Comparing methods with experiment: volume

Co(CH4N2S)2(SCN)2 (P-1). Calculations give 11.75 Å³/atom with r2SCAN+rVV10. Experiment gives 12.28 Å³/atom (293 K, diffraction).

Nd4S3Br6 (C2/c). Calculations give 27.66 Å³/atom with r2SCAN+rVV10. In the lab it is 27.52 Å³/atom (diffraction).

(NH4)2SiF6 (P63mc). Calculations give 7.63 Å³/atom with r2SCAN+rVV10. In the lab it is 8.50 Å³/atom (290 K, diffraction).

rock-salt TbSe (Fm-3m). Calculations give 24.17 Å³/atom with MACE-MPA-0 (machine-learned potential), 23.75 Å³/atom with r2SCAN+rVV10, 23.63 Å³/atom with DFT (PBEsol), 24.64 Å³/atom with TPSS and 23.95 Å³/atom with r2SCAN meta-GGA. Measurements give 23.65 Å³/atom (diffraction).

TiCu (P4/mmm). Calculations give 14.6 Å³/atom with SevenNet-0 (machine-learned potential), 14.69 Å³/atom with DFT (PBE), 13.15 Å³/atom with DFT-LDA and 14.69 Å³/atom with EAM (force field). Experiment gives 14.08 Å³/atom (diffraction).

Bi2AlTe2BrCl4 (C2/c). Calculations give 30.27 Å³/atom with r2SCAN+D4 and 29.84 Å³/atom with r2SCAN+rVV10. Experiment gives 29.36 Å³/atom (100 K, diffraction).

Sr (Fm-3m). Calculations give 51.84 Å³/atom with DFT (PBEsol), 52.14 Å³/atom with optB86b-vdW, 54.74 Å³/atom with DFT (PBE), 48.56 Å³/atom with DFT-LDA and 56.75 Å³/atom with r2SCAN meta-GGA. Measurements give 56.32 Å³/atom (diffraction).

LaRe2Si2 (Imma). Calculations give 18.53 Å³/atom with r2SCAN meta-GGA and 18.65 Å³/atom with DFT (PBE). In the lab it is 18.08 Å³/atom (diffraction).